Simulation summary

* BaGaN (C2/m), (001) surface plane, terminated by Ba over 2 Ga: r2SCAN vacuum work function 3.0 eV
* NbPt2 (Immm), (110) surface plane, terminated by NbPt2 over NbPt2: r2SCAN vacuum work function 4.9 eV
* Co2HfAl (Fm-3m), (111) surface plane, terminated by half a layer of Co over Hf: r2SCAN vacuum work function 3.6 eV
* RuNb3S6 (P6322), (10-11) surface plane, terminated by S over Nb, S, S, Nb, S, S, Nb, S and Ru: r2SCAN vacuum work function 4.6 eV
* SrAl4 (I4/mmm), (101) surface plane, terminated by Al over Al and Al: r2SCAN vacuum work function 4.5 eV [lab value: SrAl4 (body-centred tetragonal, I4/mmm): work function 3.05 eV (film, (001) face, UPS secondary electron cutoff)]
* TaNi3Pt4 (I4/mmm), (101) surface plane, terminated by half a layer of Ni over Pt, Ni, Pt and Ta: r2SCAN vacuum work function 4.9 eV
* PuIn3 (Pm-3m), (110) surface plane, terminated by 2 In over PuIn: r2SCAN vacuum work function 4.0 eV
* YCuIn (P-62m), (11-21) surface, ending in CuIn over Y: r2SCAN vacuum work function 4.1 eV
* Sr3Pt4Al4 (I-43m), (211) surface plane, terminated by SrPtAl over Pt: r2SCAN vacuum work function 3.1 eV
* ThPS (P4/nmm), (100) surface, ending in half a plane of ThPS over ThPS: r2SCAN vacuum work function 3.2 eV
* MgVRhIr (P4mm), (101) surface plane, terminated by Rh over V: r2SCAN vacuum work function 4.3 eV
* SrPtGe (P213), (110) surface, ending in Sr over SrPtGe: r2SCAN vacuum work function 2.6 eV
* L21 Co2VSn, (111) surface plane, terminated by half a layer of V over Co: r2SCAN vacuum work function 3.3 eV
* B2 YMg (Pm-3m), (100) surface, ending in Mg over Y: r2SCAN vacuum work function 3.5 eV
* B2 TiCo (Pm-3m), (111) surface plane, terminated by Co over Ti: r2SCAN vacuum work function 4.3 eV
* YbSb2S4 (Pnma), (101) surface plane, terminated by S over Sb: r2SCAN vacuum work function 4.9 eV